r²SCAN gives ordered Ge0.25Si0.75 (Pmmn) a lattice constant a of 3.888 Å, a lattice constant b of 7.775 Å and a lattice constant c of 5.485 Å.
r²SCAN predicts that La5BaSb6 (C2/m) has a lattice constant a of 8.142 Å, a lattice constant b of 14.10 Å and a lattice constant c of 8.111 Å.
PBEsol gives Ru4SrBa3O12 (Pm) a lattice constant a of 5.590 Å, a lattice constant b of 7.927 Å and a lattice constant c of 5.615 Å.
r²SCAN gives Ni2HfSi (Pmma) a lattice constant a of 4.665 Å, a lattice constant b of 3.770 Å, a lattice constant c of 6.073 Å, a density of 10.07 g/cm³, a mean distance to the nearest neighbour of 2.425 Å and a shortest distance between two atoms of 2.306 Å.
r²SCAN predicts that Au substituting for Mg (site 2 of 2) in Mg2CdZn3Te6 (P1) (1 in 4) has a lattice constant a of 4.368 Å, a lattice constant b of 7.314 Å, a lattice constant c of 11.85 Å, a mean distance from the doped site to its 4 nearest neighbours of 2.739 Å and a change in volume per atom of -1.112 %.
r²SCAN gives ZnCdMg2S4 (Cm) a lattice constant a of 14.68 Å, a lattice constant b of 3.992 Å, a lattice constant c of 6.952 Å, a density of 3.274 g/cm³, a mean distance to the nearest neighbour of 2.403 Å and a β of the conventional cell of 118.0 °.
HSE06+D3 predicts that ordered SnS0.5Se1.5 (Cm) has a lattice constant a of 26.06 Å, a lattice constant b of 3.773 Å, a lattice constant c of 6.526 Å, a density of 5.412 g/cm³, a mean distance to the nearest neighbour of 2.636 Å and a β of the conventional cell of 104.4 °.
r²SCAN predicts that Ga3AlRh4Li8 (P-43m) has a lattice constant a of 5.944 Å.
r²SCAN predicts that Zn substituting for In in InScFr2Br6 (Fm-3m) (1-in-4 replacement) has a lattice constant a of 11.47 Å, a mean distance from the doped site to its 6 nearest neighbours of 3.004 Å and a change in volume per atom of -2.891 %.
r²SCAN predicts that NbTa8 (I4/mmm) has a lattice constant a of 9.915 Å, a lattice constant c of 3.306 Å, a density of 15.74 g/cm³, a mean distance to the nearest neighbour of 2.857 Å and a shortest distance between two atoms of 2.855 Å.
r²SCAN predicts that Sn substituting for Mo in double perovskite MoYBa2O6 (1-in-4 replacement) has a lattice constant a of 8.421 Å, a mean distance from the doped site to its 6 nearest neighbours of 2.053 Å and a change in volume per atom of 1.049 %.
r²SCAN gives Pd substituting for Ir in skutterudite iridium triarsenide (1-in-8 replacement) a lattice constant a of 8.539 Å, a mean distance from the doped site to its 6 nearest neighbours of 2.497 Å and a change in volume per atom of 0.866 %.
r²SCAN gives ZnNb4Ti4 (I4/mmm) a lattice constant a of 9.444 Å, a lattice constant c of 3.420 Å, a density of 6.841 g/cm³, a mean distance to the nearest neighbour of 2.783 Å and a shortest distance between two atoms of 2.778 Å.
r²SCAN predicts that Hf substituting for La (site 1 of 2) in MnLa4OSe6 (P6_3mc) (1-in-8 replacement) has a lattice constant a of 9.865 Å, a lattice constant c of 6.888 Å, a mean distance from the doped site to its nearest neighbour of 1.976 Å and a change in volume per atom of -2.002 %.
r²SCAN predicts that Cd3SeTe2 (P-4m2) has a lattice constant a of 4.546 Å and a lattice constant c of 19.17 Å.
HSE06 predicts that hexagonal dilithium peroxide has a lattice constant a of 3.119 Å and a lattice constant c of 7.613 Å. In experiments on LiO (P63/mmc), a = 3.164, c = 7.724 Å (diffraction).